Calculated properties

Task: estimate the hybrid DFT (HSE06) result for LaSiAsO$_6$ (P$\bar{6}$c2, no. 188).
Answer: calculated minimum direct energy gap 6.47 eV

Q: What does hybrid DFT (HSE06) give for CaZr$_2$Ge$_2$O$_6$(BO$_3$)$_2$ (R$\bar{3}$, no. 148)?
A: The calculated minimum direct energy gap is 6.20 eV and the calculated energy gap including spin-orbit interaction is 6.14 eV.

Task: estimate the hybrid DFT (HSE06) result for NdAsSe (Amm2, no. 38) (remark: 4f levels left out).
Answer: calculated minimum direct energy gap 0.51 eV and calculated energy gap including spin-orbit interaction 0.50 eV

Task: estimate the hybrid DFT (HSE06) result for TlAgBi$_2$SnSe$_2$S$_3$ (R3m, no. 160).
Answer: calculated minimum direct energy gap 0.47 eV

When ZnS (phase not stated) is measured, the density is 4100 kg/m³, or 4.1 g/cm³ (Ag-activated scintillator). When ZnS (zincblende, F-43m) is measured, the band gap is 3.66 eV (300 K).
Task: estimate the hybrid DFT (HSE06) result for ZnS (P6$_3$/mmc, no. 194).
Answer: calculated minimum direct energy gap 2.56 eV, crystallographic density D$_x$ 4.01 g cm⁻³ and energy relative to competing phases 170 meV/atom

Experimentally, TeO2 (P41212) has a smallest direct gap of 3.79 eV (alpha-TeO2 (paratellurite), powder, diffuse reflectance spectroscopy), a band gap of 3.58 eV (powder, 295 K, diffuse reflectance) and a density of 5.99 g/cm³ (tetragonal, 298 K, X-ray density).
Q: What does HSE06+D3 give for alpha-TeO$_2$?
A: The calculated minimum direct energy gap is 4.31 eV, the calculated energy gap including spin-orbit interaction is 4.15 eV, the crystallographic density D$_x$ is 6.17 g cm⁻³ and the energy relative to competing phases is -65 meV/atom.

Task: estimate the r²SCANh result for V$_2$Mo$_2$O$_{11}$ (P1, no. 1).
Answer: calculated minimum direct energy gap 2.51 eV, crystallographic density D$_x$ 3.97 g cm⁻³ and energy relative to competing phases 21 meV/atom

Q: What does hybrid DFT (HSE06) give for HgAlSbTe (Pmm2, no. 25)?
A: The calculated minimum direct energy gap is 0.51 eV.

Task: estimate the hybrid DFT (HSE06) result for Al4AgK2RbO8 (P212121).
Answer: calculated minimum direct energy gap 4.39 eV

Task: estimate the hybrid DFT (HSE06) result for HfZr$_2$O$_6$ (Imma, no. 74).
Answer: calculated minimum direct energy gap 5.59 eV

Task: estimate the hybrid DFT (HSE06) result for PrSiS3 (P21/c) (remark: 4f levels left out).
Answer: calculated minimum direct energy gap 3.24 eV

Measurements on ZnO (wurtzite, P63mc) find a band gap of 3.4 eV (300 K).
Q: What does hybrid DFT (HSE06) give for ZnO (P6$_3$mc, no. 186)?
A: The calculated minimum direct energy gap is 2.47 eV.